Compound  Space group  System  Method  Remark  Calculated bandgap [eV]  experiment
3R-molybdenum diselenide  -  -  HSE06@PBE  -  1.27  MoSe2 (R3m): optical gap = 1.54 eV (nanostructure, 1 layer, photoluminescence)
Fe₄CoPd  Pm, no. 6  -  PW91  -  0.00  -
CuAu-ordered InGaP₂  -  -  HSE06@PBE  -  1.75  Ga0.5In0.5P (alloy, F-43m): band gap = 1.9 eV (298 K, direct, random alloy (disordered Ga/In))
Ru₄GeSi₃  R3, no. 146  -2.4% uniaxial strain along [0001]  revTPSS  -  0.19  -
PbSrHfSnO₆  P4/mmm, no. 123  -  vdW-DF-C09  -  1.62  -
Zn₄HgTe₅  Imm2, no. 44  -  DFT-LDA  -  0.82  -
LiAg₂  P-62m, no. 189  -2.4% uniaxial strain along [1-100]  DFT (PBE)  -  0.00  -
InGa₂As₃  Imm2, no. 44  at 0.5 GPa  DFT (PBEsol)  doubtful: the gap is so narrow that the bands may be crossed or inverted  0.08  -
SnCdO₂  Cm, no. 8  on the lattice of SnZnO2  DFT-LDA  -  1.50  -
cubic perovskite cesium calcium fluoride  Pm-3m, no. 221  +3.38% shear strain between [110] and [001]  GW (G0W0@PBE)  -  10.47  -
tin(II) bromide  P-3m1, no. 164  -  HSE03  -  2.43  SnBr2 (Pnma): band gap = 3.4 eV (powder, 300 K, diffuse reflectance)
Ni2GeSi  Pmc21  +1% biaxial strain in the (010) plane, other dimensions held  DFT (PBE)  -  0.00  -
TaZrSi2  Pmc21  on the lattice of HfZrSi2  DFT (PBEsol)  -  0.00  -
Mg₅ZnO₆  P4/mmm, no. 123  -  HSEsol  -  4.64  -
ScGe2NbO8  I-4  +2% uniaxial strain along [001]  DFT (r2SCAN)  -  3.44  -
Cu₄Cl₃Br  P3m1, no. 156  -  PBE0  -  2.29  -